Formula	Space group	Case	measured	Method	Remark	Result
Nb3CrN4	Imm2	-	-	r2SCAN	-	volume per atom 10.2 A^3/atom
CuAl	Pm-3m	on the lattice of NiAl	unstrained CuAl (C2/m): Young's modulus 155 GPa	EAM (force field)	-	VRH shear modulus G 24.93 GPa; Hill Young's modulus EH 67.11 GPa; C11 77.83 GPa; C12 70.00 GPa; C44 65.52 GPa; isotropic Poisson ratio (VRH) 0.346
SrSi2	I4/mmm	-	-	PBE	-	softest optical mode frequency at q = 0 (negative if unstable) 154.3 cm⁻¹
TiRu2NbO8	Cmmm	-	-	PBEsol	-	magnetization M 0.15 μ_B/atom
MgZn3O4	Amm2	-1.2% biaxial strain in the (010) plane	-	rigid-ion Morse (force field)	-	volume per atom 12.1 A^3/atom
Sc2InGa3N6	Cm	-	-	MACE-MPA-0 (machine-learned potential)	without LO-TO splitting	highest phonon wavenumber at q = 0 (without LO–TO splitting) 614 cm⁻¹
Si2C3	I-4m2	-	-	PBE	-	cell length a 2.984 Å; c 21.44 Å; ρ 3.207 g/cm³; average nearest-neighbor distance 1.824 Å; shortest C–X distance (X in the first shell) 1.732 Å; largest C–ligand distance in the first coordination shell 1.870 Å
AlB2-type tantalum diboride	-	-	formation enthalpy -50.2 kcal/mol	PET-OMAD-S (machine-learned potential)	-	ΔHf -0.72 eV atom⁻¹